Within BLYP, RbBiO3 (Pm-3m) is found to have a cell volume per atom of 17.9 Å³/atom. Within DFT (PBE), Pd2RuPtSi8 (Pmm2) is found to have a cell volume per atom of 15.9 Å³/atom. Within PBE+U, SrAgMnF6 (C2/c) is found to have a cell volume per atom of 16.5 Å³/atom. NaMgHBr2 (P2/m) was studied in SevenNet-0+D3(BJ) (machine-learned potential), where its cell volume per atom equals 20.2 Å³/atom. Within DFT-LDA, FePt (Pm-3m) (remark: not the ground state) is found to have a cell volume per atom of 13.2 Å³/atom. Measurements on FePt (P4/mmm) find a volume of 13.80 Å³/atom (diffraction). Within PW91, GaAl2N3 (P3m1) (ordering with P3m1 symmetry, 17% of pairs unlike) is found to have a cell volume per atom of 11.1 Å³/atom. Within DFT (r2SCAN), Sn2SbNbO6 (Pmm2) is found to have a cell volume per atom of 15.1 Å³/atom. Within rigid-ion Morse (force field), ordered Mg0.2Zn0.8O (P3m1) (+3% strain applied along the [1-100] axis) is found to have a cell volume per atom of 11.8 Å³/atom. WMoS2Te2 (Cm) (biaxial ε_∥ = +1.5%, (100) plane) was studied in r²SCAN+D3(BJ), where its cell volume per atom equals 22.6 Å³/atom. Mg2PtHg (P6_3/mmc) was studied in DFT-LDA, where its cell volume per atom equals 18.6 Å³/atom. Within LAK, Pb2Si (Imm2) (+1.5% strain applied along the [100] axis) is found to have a cell volume per atom of 36.5 Å³/atom. Sn3Si2GeS12 (P1) was studied in SevenNet-0 (machine-learned potential), where its cell volume per atom equals 25.8 Å³/atom. Within DFT (PBEsol), MnP-type iron(III) phosphide (biaxial ε_∥ = +1%, (001) plane) (remark: not the ground state) is found to have a cell volume per atom of 11.1 Å³/atom. In the lab, unstrained FeP (Pnma) shows a volume of 11.80 Å³/atom (diffraction). NaNiTeO4 (Imma) was studied in PBE+U, where its cell volume per atom equals 13.3 Å³/atom. HfNbTiN3 (Imm2) was studied in PET-OMat-S (machine-learned potential), where its cell volume per atom equals 10.9 Å³/atom. CuAu-ordered In0.5Ga0.5Sb (-0.8% strain applied along the [100] axis) was studied in DFT (PBEsol), where its cell volume per atom equals 31.4 Å³/atom. yttrium orthoscandate (YScO3) (R3c) was studied in DFT (PBE), where its cell volume per atom equals 13.1 Å³/atom. Within DFT (PBE), Fe3PtNi2 (P4/mmm) is found to have a cell volume per atom of 12.3 Å³/atom. Within DFT (PBEsol), Y2Mn2O7 (Fd-3m) (FM state) is found to have a cell volume per atom of 10.9 Å³/atom. In the lab, Y2Mn2O7 (Fd-3m) shows a volume of 11.03 Å³/atom (diffraction). Within r²SCAN+D4, caustic soda (NaOH) (P4/nmm) is found to have a cell volume per atom of 10.1 Å³/atom. In the lab, NaOH (P21/m) shows a volume of 10.98 Å³/atom (diffraction). Within r²SCAN+D3(BJ), Hg4Ga4SSe7 (P3m1) is found to have a cell volume per atom of 24.8 Å³/atom. Within PBE+D3(BJ), B2NP (P-6m2) is found to have a cell volume per atom of 12.1 Å³/atom. Within DFT (PBEsol), Nb3AsP2 (C2) (biaxial ε_∥ = +1.6%, (001) plane) is found to have a cell volume per atom of 16.5 Å³/atom. Within DFT (PBEsol), ordered PtGe0.25Si0.75 (Pm) (biaxial ε_∥ = -3.6%, (100) plane) is found to have a cell volume per atom of 14.8 Å³/atom. hafnium germanate (HfGeO4) (P-4m2) was studied in DFT (r2SCAN), where its cell volume per atom equals 10.5 Å³/atom. In experiments on HfGeO4 (I41/a), the volume is 10.34 Å³/atom (diffraction). Ag3Cu3Sn2 (Pm) (biaxial ε_∥ = -2%, (100) plane) was studied in DFT (PBE), where its cell volume per atom equals 16.9 Å³/atom. Within WC, KNi2PBr (I4mm) (under an applied pressure of 3 GPa) is found to have a cell volume per atom of 18.1 Å³/atom. ordered PtSi0.25Ge0.75 (Pm) was studied in DFT (PBE), where its cell volume per atom equals 18.4 Å³/atom. Within DFT (r2SCAN), ordered RuGe0.25Si0.75 (R3) is found to have a cell volume per atom of 13.4 Å³/atom. θ-tantalum mononitride (P-6m2) was studied in DFT (PBEsol), where its cell volume per atom equals 10.6 Å³/atom. In experiments on it, the volume is 10.78 Å³/atom (diffraction). Within PBE+D3(BJ), ordered Sn0.75Si0.25Te2 (P-3m1) is found to have a cell volume per atom of 28.9 Å³/atom. Within MACE-MPA-0 (machine-learned potential), LuGaO3 (R3c) is found to have a cell volume per atom of 11.6 Å³/atom.